First-principles data

Formula  Symmetry  System  Theory  Remark  Result  expt.
PbHg2ZnTe4  Aem2  -  PBE+D3(BJ)  doubtful  CBM effective mass 0.24 mₑ  -
Hf2ZrSnO8  P1  +1.6% uniaxial strain along [001]  r2SCAN  -  CBM effective mass 1.36 mₑ  -
In2GaAlO6  P-6m2  -  PBE+D3  doubtful: it includes the strain energy of another functional's geometry  heat of formation -2.02 eV per atom  -
ScGaAl2N4  Pm  (010) in-plane biaxial strain of +4.5%, no out-of-plane cell relaxation  PBEsol  -  lowest ω_opt(Γ) (< 0 if imaginary) 146.3 cm⁻¹; mean high-frequency relative permittivity 5.800; zero-frequency electronic refractive index (directional average) 2.408  -
Cu2PN2Br  P-6m2  -  SevenNet-l3i5 (machine-learned potential)  doubtful: it relaxed to a cell whose proportions differ from the given one's by over 8%  lowest ω_opt(Γ) (< 0 if imaginary) -450.6 cm⁻¹  -
manganese monoselenide  I-4m2  -2% biaxial strain parallel to (110)  PBE  -  volume 24.1 Å³ per atom  unstrained MnSe (P63mc): volume 24.70 Å³/atom (diffraction)
Pb8S6SeTe  R-3m  -  LDA  -  computed minimum direct band gap 0.401 eV  -
Sn2GeSi  R3m  -  PBEsol0  -  computed band-gap energy 1.05 eV  -
V3ReS6Se2  P3m1  -  PBE+D3(BJ)  -  heat of formation -0.79 eV per atom  -
cobalt monoaluminide  P63/mmc  -  LDA  doubtful  ⟨vF⟩ 2.925 10⁵ m/s  -
CSi7  Pmm2  -  PBE  -  computed band-gap energy 0.00 eV  -
TiCoSi  P-62m  -2% strain applied along the [1-100] axis  PBE  -  volume 12.8 Å³ per atom  -
MnVNP  Cc  +0.8% biaxial strain in the (001) plane  PBEsol  -  computed band-gap energy 0.00 eV  -
CdZnS2  P3m1  -3.6% uniaxial strain along [0001]  PBEsol  -  cell length a 3.985 Å; lattice constant c 6.296 Å; ρ_calc 4.639 g/cm³; mean NN distance 2.361 Å; shortest bond length from Cd to its first coordination sphere 2.471 Å; distance from Cd to its farthest first-shell neighbor 2.490 Å  -
indium mononitride  -  -  AM05  without LO-TO splitting  highest-frequency Γ mode without LO–TO splitting 559 cm⁻¹  InN (F-43m): highest zone-centre phonon 457 cm⁻¹ (film, Raman scattering)
nickel disilicide  Fm-3m  -  PBE  without LO-TO splitting  highest-frequency Γ mode without LO–TO splitting 317 cm⁻¹  -
Al4P3As  Amm2  -  LDA  -  heat of formation -0.60 eV per atom  -
Sn2Si4C5Ge  Pm  -  r2SCAN  -  density of states N(E) averaged over approximately EF ± 0.4 eV 0.085 states/eV per atom  -
SnPN3  Amm2  -  PET-OMAD-S (machine-learned potential)  without LO-TO splitting  highest-frequency Γ mode without LO–TO splitting 1069 cm⁻¹  -
tetragonal Nb5Ge3  -  -2% biaxial strain parallel to (001)  PBE  -  density of states N(E) averaged over approximately EF ± 0.4 eV 0.433 states/eV per atom; total energy per atom referenced to zero strain 15.19 meV/atom; avg. in-plane stress (+ = tension) -7.311 GPa  -
Mo4S5Se3  P3m1  (0001) in-plane biaxial strain of +2.4%, no out-of-plane cell relaxation  PBE+D3(BJ)  -  mean NN distance 2.451 Å; shortest bond length from Se to its first coordination sphere 2.535 Å; distance from Se to its farthest first-shell neighbor 2.536 Å  -
elemental silicon  -  -  LDA  -  polycrystalline Poisson's ratio ν (Hill average) 0.223; Vickers hardness (empirical model) 9.944 GPa; speed of sound (longitudinal, polycrystalline) 8.800 km/s; transverse acoustic velocity vT in polycrystalline form 5.256 km/s; elastic-constant Debye temperature TD 642.7 K  Poisson's ratio 0.23 (polycrystal), Knoop hardness 1150 kgf/mm² (diamond, 300 K), longitudinal speed of sound 9101 m/s, transverse speed of sound 5.32 km/s (298 K, quasi-isotropic), Debye temperature 645 K (cubic, single crystal)
MoSn4S10  P-3m1  at a pressure of 4 GPa  rVV10  doubtful: the average over energy may be far from the value at the Fermi level itself, and can even change the other way  density of states N(E) averaged over approximately EF ± 0.4 eV 0.203 states/eV per atom  -
PNbO4  Cmmm  -  PBEsol  doubtful  density of states N(E) averaged over approximately EF ± 0.2 eV 0.065 states/eV per atom  -